Simulation summary

- AuBaAs (P-6m2): DFT-LDA density of states within about 0.2 eV of the Fermi level 0.264 states/eV per atom, mean Fermi velocity 2.635 10⁵ m/s
- ZnLa (Pm-3m), -1% biaxial strain parallel to (110): GGA-PBE density of states within about 0.2 eV of the Fermi level 0.989 states/eV per atom, mean Fermi velocity 4.483 10⁵ m/s
- AlTiInP3 (P3m1): GGA-PBEsol density of states within about 0.2 eV of the Fermi level 0.474 states/eV per atom, spin polarisation near the Fermi level 45.75 %, largest spin moment on one atom 0.650 μB
- rock salt zirconium mononitride (Fm-3m): optB88-vdW density of states within about 0.2 eV of the Fermi level 0.342 states/eV per atom, mean Fermi velocity 9.978 10⁵ m/s, Drude plasma energy (mean over directions) 8.660 eV, resistivity times mean free path, ρλ (mean over directions) 6.713 10⁻¹⁶ Ω m²; vs measured: ZrN (Fm-3m): plasma energy = 8.08 eV (film, Drude-Lorentz fit to a published dielectric function)
- antiperovskite CdNi3C (Pm-3m), lattice fixed to that of Ni3CdN: GGA-PBEsol density of states within about 0.2 eV of the Fermi level 0.811 states/eV per atom, largest spin moment on one atom 0.000 μB, Drude plasma energy (mean over directions) 3.460 eV, resistivity times mean free path, ρλ (mean over directions) 11.58 10⁻¹⁶ Ω m²
- vanadium (Im-3m), +0.5% biaxial strain parallel to (001): GGA-PBE density of states within about 0.2 eV of the Fermi level 1.806 states/eV per atom, mean Fermi velocity 3.873 10⁵ m/s, Drude plasma energy (mean over directions) 8.026 eV, Drude plasma energy (in the basal plane) 8.003 eV, Drude plasma energy (along c) 8.072 eV, resistivity times mean free path, ρλ (mean over directions) 3.518 10⁻¹⁶ Ω m²; vs measured: unstrained V (Im-3m): plasma energy = 5.16 eV (Drude fit by eye to infrared optical constants), plasma energy = 5.29 eV (from infrared Drude fit, optical), plasma energy = 4.92 eV (from infrared Drude fit, optical)
- LaAuGe (P63mc), -0.8% uniaxial strain along [0001]: revPBE (remark: doubtful) density of states within about 0.2 eV of the Fermi level 0.229 states/eV per atom
- Ba (Im-3m), +2.4% uniaxial strain along [111]: optB86b-vdW density of states within about 0.2 eV of the Fermi level 1.246 states/eV per atom, mean Fermi velocity 3.914 10⁵ m/s, energy relative to the unstrained cell 2.201 meV/atom, uniaxial stress, positive in tension 0.544 GPa
- CoNiSi2 (P4/mmm): GGA-PBEsol density of states within about 0.2 eV of the Fermi level 0.543 states/eV per atom, mean Fermi velocity 3.831 10⁵ m/s, shear modulus (Hill average) 45.02 GPa, Young's modulus (Hill average) 126.3 GPa, elastic constant C11 245.7 GPa, elastic constant C12 208.1 GPa
- RuAl2 (P4/mmm): GGA-PBEsol density of states within about 0.2 eV of the Fermi level 0.366 states/eV per atom, mean Fermi velocity 8.184 10⁵ m/s, Drude plasma energy (mean over directions) 6.457 eV, Drude plasma energy (in the basal plane) 6.918 eV, Drude plasma energy (along c) 5.420 eV, resistivity times mean free path, ρλ (mean over directions) 10.21 10⁻¹⁶ Ω m²
- NbTaC (P3m1): WC density of states within about 0.2 eV of the Fermi level 0.300 states/eV per atom
- AlTi2C MAX phase (P6_3/mmc): GGA-PBEsol density of states within about 0.2 eV of the Fermi level 0.341 states/eV per atom
- beta′-AgMg, +2.4% biaxial strain parallel to (110): GGA-PBEsol density of states within about 0.2 eV of the Fermi level 0.282 states/eV per atom, mean Fermi velocity 12.69 10⁵ m/s, Drude plasma energy (mean over directions) 8.425 eV, resistivity times mean free path, ρλ (mean over directions) 9.220 10⁻¹⁶ Ω m², mean in-plane stress, positive in tension 3.020 GPa
- WSiC2 (P63mc): LAK density of states within about 0.2 eV of the Fermi level 0.322 states/eV per atom
- ZrAlC2 (R-3m): r²SCAN density of states within about 0.2 eV of the Fermi level 0.572 states/eV per atom, mean Fermi velocity 4.520 10⁵ m/s, shear modulus (Hill average) 81.18 GPa, Young's modulus (Hill average) 215.0 GPa, elastic constant C11 380.1 GPa, elastic constant C12 132.8 GPa
- B2 AuMg: GGA-PBEsol density of states within about 0.2 eV of the Fermi level 0.272 states/eV per atom, mean Fermi velocity 13.03 10⁵ m/s, Drude plasma energy (mean over directions) 8.809 eV, resistivity times mean free path, ρλ (mean over directions) 8.780 10⁻¹⁶ Ω m²
- CSi2 (I-4m2): GGA-PBEsol density of states within about 0.2 eV of the Fermi level 0.226 states/eV per atom
- W2Nb2C3 (I4/mmm): GGA-PBE density of states within about 0.2 eV of the Fermi level 0.531 states/eV per atom
- hcp cadmium metal: PW91 (remark: doubtful: the k-mesh, or the interpolation on it, may be too coarse) density of states within about 0.2 eV of the Fermi level 0.288 states/eV per atom, mean Fermi velocity 11.75 10⁵ m/s, Drude plasma energy (mean over directions) 8.216 eV, Drude plasma energy (in the basal plane) 7.702 eV, Drude plasma energy (along c) 9.159 eV, resistivity times mean free path, ρλ (mean over directions) 10.48 10⁻¹⁶ Ω m²
- HfTiCN (P3m1): GGA-PBEsol density of states within about 0.2 eV of the Fermi level 0.396 states/eV per atom, mean Fermi velocity 4.093 10⁵ m/s, shear modulus (Hill average) 151.9 GPa, Young's modulus (Hill average) 380.8 GPa, elastic constant C11 495.3 GPa, elastic constant C12 152.9 GPa
- TiAl3-type Ga3Nb, +0.75% biaxial strain parallel to (001): r²SCAN density of states within about 0.2 eV of the Fermi level 0.139 states/eV per atom, Drude plasma energy (mean over directions) 2.107 eV, Drude plasma energy (in the basal plane) 2.078 eV, Drude plasma energy (along c) 2.165 eV, resistivity times mean free path, ρλ (mean over directions) 52.73 10⁻¹⁶ Ω m², resistivity times mean free path, ρλ (in the basal plane) 58.52 10⁻¹⁶ Ω m²
- Ti2W3 (I4/mmm), lattice fixed to that of W3Mo2: revPBE density of states within about 0.2 eV of the Fermi level 1.204 states/eV per atom
- Al2Zr4CN (P-3m1): GGA-PBEsol density of states within about 0.2 eV of the Fermi level 0.390 states/eV per atom, shear modulus (Hill average) 95.79 GPa, Young's modulus (Hill average) 233.8 GPa, elastic constant C11 263.3 GPa, elastic constant C12 64.91 GPa, elastic constant C13 90.74 GPa
- B2 PtSc: r²SCAN density of states within about 0.2 eV of the Fermi level 0.522 states/eV per atom, mean Fermi velocity 8.356 10⁵ m/s